Computed values

Crystal  Space group  System  Theory  Remark  Longitudinal speed of sound in a polycrystal [km/s]  Transverse speed of sound in a polycrystal [km/s]  Elastic Debye temperature [K]  measured
Ca3PbS  Pm-3m  at 1 GPa  rSCAN  doubtful: differences from other cells or methods may come from unequal k-meshes, smearings or other settings  4.623  2.808  298.8  -
In3Ga2AlP6  C222, #21  -  PBEsol  -  5.488  3.049  357.1  -
zinc blende HgSe  -  -  r2SCAN  -  2.955  1.319  143.2  Debye temperature 151 K (zincblende, from elastic constants, low-temperature limit)
NaAu2  Fd-3m, #227  -  MACE-MPA-0 (machine-learned potential)  -  2.816  1.413  170.7  -
CoSi2  I4/mmm, #139  -  LDA  -  7.502  3.911  577.5  CoSi2 (Fm-3m): Debye temperature 520 K (calorimetric, low-temperature specific heat)
Ge5Si9  Cm, #8  -  GFN1-xTB (tight binding)  -  6.487  3.603  421.2  -
CaB6  Pm-3m, #221  -  PBEsol  -  10.33  5.820  893.4  Debye temperature 700 K (diffraction, x-ray)
Hf4CoIr3Sb4  P-43m, #215  -  MACE-MPA-0 (machine-learned potential)  -  4.539  2.377  289.2  -
Ba3CaCl8  Pm-3m  -  PET-MAD-S 1.6+D3(BJ) (machine-learned potential)  -  4.004  1.930  207.1  -
diamond cubic Si  Fd-3m  -  LDA  -  8.801  5.258  643.0  longitudinal speed of sound 8.95 km/s (298 K, isotropic average from elastic moduli), transverse speed of sound 5.84 km/s (approximate), Debye temperature 645 K (single crystal, 280 K)
L12 ScIn3  -  -  PBE  -  3.500  1.766  206.2  -
ScPd2In  Fm-3m  on the lattice of ScAg2In  PET-OMat-S (machine-learned potential)  -  3.627  1.687  209.7  -
NbN  P6_3mc, #186  -  PBE  -  6.598  2.719  387.2  NbN (hexagonal epsilon-NbN, P63/mmc): longitudinal speed of sound 8.77 km/s (ceramic, 300 K, ultrasonic interferometry), transverse speed of sound 4.91 km/s (ceramic, 300 K, ultrasonic interferometry), Debye temperature 738 K (ceramic, 300 K, from elastic constants, ultrasonic interferometry)
YAlO3  Imma  -  PBEsol+D3(BJ)-ATM  -  7.963  4.385  677.4  YAlO3 (Pnma): longitudinal speed of sound 8.127 km/s (isotropic value from measured K); YAlO3 (perovskite structure, Pnma): transverse speed of sound 4.57 km/s (polycrystal)
Co3NiHf4  Im-3m, #229  -  PET-OMat-S (machine-learned potential)  -  4.069  1.908  255.2  -
Ba3CdF8  Pm-3m, #221  -  PET-MAD-S 1.6 (machine-learned potential)  -  4.280  2.031  259.8  -